Calculated properties

We ran r²SCAN on LaTiSi in P4/nmm and found that its computed bandgap is 0.00 eV.
We ran HSE on a Ba₂Ag₂S₂Se(001) slab in C2/m (thickness t = 5.9 Å) and found that its computed bandgap is 2.50 eV.
When KNaSr₂Br₆ in R3 is calculated with mTASK, the computed bandgap is 8.57 eV.
In the lab, SiO2 (quartz, P3121) shows a band gap of 9.0 eV (approximate). When beta-cristobalite SiO2 in I-42d is calculated with WC, the computed bandgap is 6.80 eV.
We ran GGA-PBEsol on Ba₄SiGeTe₈ in Pm and found that its computed bandgap is 0.49 eV.
In the lab, bulk ScVO4 (I41/amd) shows an optical gap of 3.49 eV (77 K, lowest band of the luminescence excitation spectrum). We ran HISS on a scheelite scandium vanadate(001) slab (thickness t = 13.2 Å) and found that its computed bandgap is 4.84 eV.
When a Rh₅Pt₄(001) slab in I4/mmm (thickness t = 7.7 Å) is calculated with MS1, the computed bandgap is 0.00 eV.
When MoW₂Ni₃P₃ in Amm2 is calculated with HSE, the computed bandgap is 0.00 eV.
We ran HSE12 on the (101) surface of Ag3Cu2 in P4/nmm (5.6 Å film) and found that its computed bandgap is 0.00 eV.
We ran HSE03 on a RbPdF₆(112̄0) slab in R3̄m (thickness t = 7.7 Å) and found that its computed bandgap is 0.00 eV.
We ran r²SCAN+rVV10 on a W₄Mo₂C₃(010) slab in Cm (thickness t = 18.0 Å) and found that its computed bandgap is 0.00 eV.
When the (100) surface of BaPdSn3 in I4mm (4.9 Å film) is calculated with HSE, the computed bandgap is 0.00 eV.